Within DFT-r2SCAN, orthorhombic NbTiMo₂ [Cmmm] is found to have an atomic volume of 16.2 Å^3/atom.

Within DFT-PBEsol, Al2PSb [P3m1] (-4.5% biaxial strain in the (0001) plane) is found to have an atomic volume of 23.0 Å^3/atom.

Within DFT-r2SCAN, platinum (Pt) (-2.4% uniaxial strain parallel to [110]) is found to have an atomic volume of 15.2 Å^3/atom. Measurements on unstrained Pt (Fm-3m) find a volume of 15.08 Å³/atom (diffraction).

galena (lead sulphide) [Fm-3m] was studied in DFT-PBE, where its atomic volume equals 27.2 Å^3/atom. As measured, PbS (Fm-3m) has a volume of 26.06 Å³/atom (250 K, diffraction).

Within DFT (LDA), C1b MgAgAs is found to have an atomic volume of 19.2 Å^3/atom. Experiment gives it a volume of 20.25 Å³/atom (diffraction).

Within DFT-PBEsol, epsilon-zirconium(II) hydride is found to have an atomic volume of 8.9 Å^3/atom. Measurements on it find a volume of 9.13 Å³/atom (diffraction).

SrB2 [P6/mmm] was studied in r2SCAN+D3(BJ)-ATM, where its atomic volume equals 13.8 Å^3/atom.

Within DFT-PBEsol, tetragonal K₂CaF₄ [I4/mmm] is found to have an atomic volume of 18.3 Å^3/atom.

rhombohedral In₅Sn [R32] was studied in PET-MAD-S 1.6 (machine-learned potential), where its atomic volume equals 26.3 Å^3/atom.

Within optB88-vdW, cubic titanium monosilicide (TiSi) [Fm-3m] is found to have an atomic volume of 16.6 Å^3/atom.

rhombohedral rubidium azide (RbN₃) [R-3m] was studied in SevenNet-l3i5+D3(BJ) (machine-learned potential), where its atomic volume equals 23.0 Å^3/atom.

CsCl-type IrAl (external pressure of 4 GPa) was studied in DFT-PBEsol, where its atomic volume equals 13.1 Å^3/atom.

Within DFT-PBEsol, NiAs-type PtSn is found to have an atomic volume of 20.0 Å^3/atom. In experiments on PtSn (P63/mmc), the volume is 19.81 Å³/atom (diffraction).

Within PBE+D4, ZnTe [F-43m] is found to have an atomic volume of 28.2 Å^3/atom. In experiments on it, the volume is 28.22 Å³/atom (diffraction).

Within PET-MAD-S 1.6+D3(BJ) (machine-learned potential), magnesium monoxide (MgO) is found to have an atomic volume of 9.1 Å^3/atom. In experiments on it, the volume is 9.44 Å³/atom (diffraction).

Within CHGNet 0.3.0 (machine-learned potential), rhombohedral PtCoO₂ [R-3m] is found to have an atomic volume of 10.7 Å^3/atom.